First-principles data

TlPbI3 (thallium lead iodide) (Pnma); r2SCAN meta-GGA; volume per atom 42 Å3/atom [observed: TlPbI3 (Cmcm): volume = 40.81 Å³/atom (diffraction)]
CsCl-type IrAl, external pressure of 12 GPa; r2SCAN meta-GGA (remark: without LO-TO splitting); top zone-centre optical mode 326 1/cm
In3GaO (Pm-3m); TM; volume per atom 21 Å3/atom
TiPd2 intermetallic (I4/mmm), +3% [100] uniaxial strain; WC; density of electronic states g(E) within roughly 0.2 eV on either side of the Fermi level 0.605 states/eV per atom; Fermi velocity averaged over the Fermi surface 3.554 10⁵ m/s
strontium tin platinum oxide Sr2SnPtO6 (Fm-3m); r2SCAN meta-GGA (remark: doubtful: two programs disagree under PBEsol); optical constant n at 589 nm 2.426
ordered In0.5Al0.25Ga0.25Te (Cm); DFT (PBEsol); formation energy -0.3 eV atom⁻¹
NbS2 (niobium disulfide) (Pa-3); HSE06+D3(BJ); calculated Eg 0.0 eV [observed: NbS2 (phase not stated): band gap = 0 eV (a metal, no gap)]
Ba2MnP2O8 (C2/m), (001) biaxial strain, ε = +1.6%; GAM; calculated Eg 1.0 eV
Hf5RhNi4 intermetallic (P4/mmm); DFT (PBEsol); volume per atom 16 Å3/atom
calcium rhodium palladium germanide CaRhPdGe2 (I-4m2); DFT (PBEsol); volume per atom 18 Å3/atom
ordered Mo0.25W0.75Te2 (Imm2), (010) biaxial strain, ε = -2%; rev-vdW-DF2; elastic strain energy 10.28 meV per atom; average in-plane stress (tensile positive) -3.294 GPa
uranium copper antimonide UCuSb2 (P4/nmm); PBEsol+SOC; density of electronic states g(E) within roughly 0.2 eV on either side of the Fermi level 1.539 states/eV per atom; maximum local spin moment 1.740 μB; maximum on-site orbital magnetic moment (absolute value) 2.582 μB
Hf3Pt intermetallic (Pm-3n); SevenNet-l3i5 (machine-learned potential); GH 33.64 GPa; E_VRH 94.12 GPa; elastic modulus C11 219.2 GPa; elastic modulus C12 123.3 GPa; elastic modulus C44 26.44 GPa; isotropic Poisson ratio (VRH) 0.399
ordered RbTa0.5Nb0.5O3 (Imm2), under +3.38% shear between [010] and [100]; PET-MAD-S 1.6 (machine-learned potential); elastic strain energy 4.755 meV per atom; shear stress 3.316 GPa
gadolinium cobalt lead silicide GdCoPbSi2 (C2); HISS; calculated Eg 0.0 eV
Cs2K4I5Br (Amm2), under +5.4% shear between [001] and [010]; HSE06 hybrid DFT; calculated smallest direct gap 4.748 eV; orientationally averaged effective hole mass (harmonic average) 1.230 m_0; elastic strain energy 1.273 meV per atom; shear stress 0.167 GPa